{"compound": "tetragonal FePdPt2", "space_group": "P4/mmm", "method": "DFT-PBEsol", "calculated band gap E_g [eV]": 0.00}
{"compound": "TiPdCdZn", "space_group": "Pmm2", "method": "PET-MAD-S 1.6 (machine-learned potential)", "cell volume per atom [A^3/atom]": 16.4}
{"compound": "monoclinic ordered GaAl0.5In0.5O3", "space_group": "Pm", "system": "2 + 2 superlattice", "method": "DFT-PBEsol", "average distance between Al and its 4 nearest neighbours [angstrom]": 1.860, "average distance between In and its 4 nearest neighbours [angstrom]": 2.059}
{"compound": "tetragonal LaScAl2O6", "space_group": "P4/mmm", "system": "1 + 1 superlattice", "method": "TPSS", "CBM effective mass [m_e]": 0.73}
{"compound": "tetragonal MnCrRhCo", "space_group": "P4/nmm", "system": "1 + 1 superlattice", "method": "DFT-PBE", "near-Fermi-level density of states (DOS, window half-width ≈ 0.4 eV) [states/eV per atom]": 0.907, "spin polarization ratio near the Fermi energy [%]": 67.25, "highest spin moment of any atom [Bohr magnetons]": 3.160}
{"compound": "monoclinic ordered Zr0.5Ti0.5Si0.5Ge0.5", "space_group": "Pm", "method": "DFT-r2SCAN", "cell volume per atom [A^3/atom]": 16.8}
{"compound": "hexagonal ordered W0.5Mo0.5S2", "space_group": "P-6m2", "method": "PBE0", "calculated band gap E_g [eV]": 2.19, "observed": "W0.5Mo0.5S2 (alloy, P63/mmc): band gap 1.4 eV (photoluminescence at ambient conditions)"}
{"compound": "InBiPBr", "system": "two-dimensional structure, two layers, turned 180°, Bi over In", "method": "r2SCAN+D3(BJ)", "remark": "doubtful", "work function φ [eV]": 5.11}